Computed values

Q: What does PBE give for Sr2TiTaO6 (P4/mmm) (under uniaxial strain of +1.5% in the [100] direction)?
A: The c lattice constant is 8.009 Å, the D_calc is 6.367 g/cm³, the average nearest-neighbor distance ⟨dNN⟩ is 2.150 Å, the shortest Sr–neighbor distance in the first coordination shell is 2.719 Å, the maximum distance from Sr to its first-shell neighbors is 2.969 Å and the average transverse strain is -0.306 %.

Q: What does r2SCAN give for PbSnO3 (P4mm) (remark: doubtful)?
A: The c lattice constant is 4.119 Å.

Q: What does PBEsol give for SnSi2 (I4/mmm) (remark: doubtful)?
A: The c lattice constant is 10.17 Å.

Task: estimate the PBEsol result for TaNb2Ru9 (P-3m1) (ε_biax = -0.8% in the (10-10) plane).
Answer: c lattice constant 6.620 Å, D_calc 12.49 g/cm³, average nearest-neighbor distance ⟨dNN⟩ 2.701 Å, shortest Nb–neighbor distance in the first coordination shell 2.701 Å, maximum distance from Nb to its first-shell neighbors 2.730 Å and strain perpendicular to the (10-10) plane 0.611 %

Q: What does PBE give for GaAlO3 (R-3) (+1.2% biaxial strain in the (10-10) plane)?
A: The c lattice constant is 13.57 Å, the D_calc is 5.021 g/cm³, the average nearest-neighbor distance ⟨dNN⟩ is 1.905 Å, the shortest Al–neighbor distance in the first coordination shell is 1.891 Å, the maximum distance from Al to its first-shell neighbors is 1.995 Å and the strain perpendicular to the (10-10) plane is -0.823 %.

Q: What does PBE give for Pb3ZrTi2O9 (Pmm2) (remark: doubtful)?
A: The c lattice constant is 4.661 Å.

Q: What does PBE give for TiSiO4 (I41md) (-1.5% biaxial strain in the (100) plane)?
A: The c lattice constant is 5.660 Å, the D_calc is 4.240 g/cm³, the average nearest-neighbor distance ⟨dNN⟩ is 1.791 Å, the shortest O–neighbor distance in the first coordination shell is 1.731 Å, the maximum distance from O to its first-shell neighbors is 1.969 Å and the strain perpendicular to the (100) plane is 0.698 %.

Q: What does PBEsol give for Cu2InGaSe4 (I-4) (-1.5% biaxial strain in the (100) plane)?
A: The c lattice constant is 11.21 Å, the D_calc is 5.753 g/cm³, the average nearest-neighbor distance ⟨dNN⟩ is 2.416 Å, the shortest Se–neighbor distance in the first coordination shell is 2.378 Å, the maximum distance from Se to its first-shell neighbors is 2.596 Å and the strain perpendicular to the (100) plane is 1.921 %.

Measurements on unstrained ThHg2 (CaIn2 type, P63/mmc) find a = 4.822, c = 7.438 Å.
Q: What does r2SCAN give for ThHg2 (P63/mmc) (-3.6% biaxial strain in the (10-10) plane)?
A: The c lattice constant is 7.326 Å, the D_calc is 14.01 g/cm³, the average nearest-neighbor distance ⟨dNN⟩ is 2.965 Å, the shortest Hg–neighbor distance in the first coordination shell is 2.851 Å, the maximum distance from Hg to its first-shell neighbors is 3.726 Å and the strain perpendicular to the (10-10) plane is 4.016 %.

Task: estimate the PBEsol result for HfCoGa (P-62m) (ε_biax = -1.5% in the (10-10) plane).
Answer: c lattice constant 3.212 Å, D_calc 11.79 g/cm³, average nearest-neighbor distance ⟨dNN⟩ 2.505 Å, shortest Hf–neighbor distance in the first coordination shell 2.603 Å, maximum distance from Hf to its first-shell neighbors 2.915 Å and strain perpendicular to the (10-10) plane 1.383 %

Q: What does PBEsol give for ordered Si1.5Ge0.5C (Cm) (ε_biax = -1.6% in the (001) plane) (remark: doubtful)?
A: The c lattice constant is 7.107 Å, the maximum distance from C to its first-shell neighbors is 2.133 Å and the strain perpendicular to the (001) plane is 1.350 %.

Q: What does PBE give for VTaC2 (P-6) (ε_biax = +2.4% in the (11-20) plane)?
A: The c lattice constant is 6.024 Å, the D_calc is 9.541 g/cm³, the average nearest-neighbor distance ⟨dNN⟩ is 2.075 Å, the shortest Ta–neighbor distance in the first coordination shell is 2.128 Å, the maximum distance from Ta to its first-shell neighbors is 2.313 Å and the strain perpendicular to the (11-20) plane is -3.490 %.

When unstrained LaPd2Sb2 (P4/nmm) is measured, a = 4.568, c = 10.266 Å (polycrystal).
Q: What does r2SCAN give for LaPd2Sb2 (P4/nmm) (ε_biax = +0.5% in the (100) plane)?
A: The c lattice constant is 10.47 Å, the D_calc is 8.581 g/cm³, the average nearest-neighbor distance ⟨dNN⟩ is 2.802 Å, the shortest Sb–neighbor distance in the first coordination shell is 2.610 Å, the maximum distance from Sb to its first-shell neighbors is 2.700 Å and the strain perpendicular to the (100) plane is -0.701 %.

Q: What does PBEsol give for CaAg2GeO4 (I-42m) (under uniaxial strain of +2.4% in the [100] direction)?
A: The c lattice constant is 9.739 Å, the D_calc is 5.410 g/cm³, the average nearest-neighbor distance ⟨dNN⟩ is 1.966 Å, the shortest Ge–neighbor distance in the first coordination shell is 1.773 Å, the maximum distance from Ge to its first-shell neighbors is 1.773 Å and the average transverse strain is -1.098 %.

Task: estimate the PBE+D3(BJ) result for W2O3S3 (Cmm2) (remark: doubtful).
Answer: c lattice constant 5.506 Å and shortest W–neighbor distance in the first coordination shell 1.710 Å

Q: What does PBE give for Na4NBr (P-6m2) (remark: doubtful)?
A: The c lattice constant is 7.887 Å.

Task: estimate the r2SCAN result for MoSiC2 (P3m1) (ε_biax = +1% in the (10-10) plane).
Answer: c lattice constant 5.599 Å, D_calc 5.220 g/cm³, average nearest-neighbor distance ⟨dNN⟩ 1.937 Å, shortest Si–neighbor distance in the first coordination shell 1.882 Å, maximum distance from Si to its first-shell neighbors 1.953 Å and strain perpendicular to the (10-10) plane -0.668 %

Task: estimate the PBE result for GaAlAsBi (R3m) (ε_biax = +1% in the (11-20) plane).
Answer: c lattice constant 21.40 Å, D_calc 5.479 g/cm³, average nearest-neighbor distance ⟨dNN⟩ 2.578 Å, shortest Al–neighbor distance in the first coordination shell 2.497 Å, maximum distance from Al to its first-shell neighbors 2.720 Å and strain perpendicular to the (11-20) plane -0.681 %

Task: estimate the PBEsol result for TiMoCN (P3m1) (ε_biax = -3.6% in the (10-10) plane).
Answer: c lattice constant 10.58 Å, D_calc 7.398 g/cm³, average nearest-neighbor distance ⟨dNN⟩ 2.100 Å, shortest N–neighbor distance in the first coordination shell 2.112 Å, maximum distance from N to its first-shell neighbors 2.182 Å and strain perpendicular to the (10-10) plane 2.319 %

Task: estimate the rev-vdW-DF2 result for MgSn3O4 (Cm) (remark: doubtful).
Answer: c lattice constant 11.52 Å

Task: estimate the PBEsol result for ordered Ge2.5Si0.5N4 (R-3m) (ε_biax = +1% in the (10-10) plane).
Answer: c lattice constant 14.24 Å, D_calc 6.086 g/cm³, average nearest-neighbor distance ⟨dNN⟩ 1.917 Å, shortest Ge–neighbor distance in the first coordination shell 1.889 Å, maximum distance from Ge to its first-shell neighbors 2.007 Å and strain perpendicular to the (10-10) plane -0.448 %

Q: What does PBE give for Pb2F2ClBr (P4mm) (under uniaxial strain of -1.5% in the [100] direction)?
A: The c lattice constant is 7.881 Å, the D_calc is 7.005 g/cm³, the average nearest-neighbor distance ⟨dNN⟩ is 2.752 Å, the shortest Pb–neighbor distance in the first coordination shell is 2.528 Å, the maximum distance from Pb to its first-shell neighbors is 2.606 Å and the average transverse strain is 0.736 %.

Q: What does PBEsol give for TaNb2N3 (P-6m2) (under uniaxial strain of -1% in the [11-20] direction)?
A: The c lattice constant is 8.598 Å, the D_calc is 10.68 g/cm³, the average nearest-neighbor distance ⟨dNN⟩ is 2.207 Å, the shortest Ta–neighbor distance in the first coordination shell is 2.206 Å, the maximum distance from Ta to its first-shell neighbors is 2.216 Å and the average transverse strain is 0.221 %.

Measurements on unstrained Ag (Fm-3m) find a density of 10.5 g/cm³ (pure). Measurements on unstrained Ag (P63/mmc) find a = 2.93, c = 4.79 Å (diffraction).
Q: What does PBEsol give for hcp Ag (P63/mmc) (+2.4% biaxial strain in the (10-10) plane)?
A: The c lattice constant is 4.792 Å, the D_calc is 10.52 g/cm³, the average nearest-neighbor distance ⟨dNN⟩ is 2.830 Å, the shortest Ag–neighbor distance in the first coordination shell is 2.830 Å, the maximum distance from Ag to its first-shell neighbors is 2.939 Å and the strain perpendicular to the (10-10) plane is -2.704 %.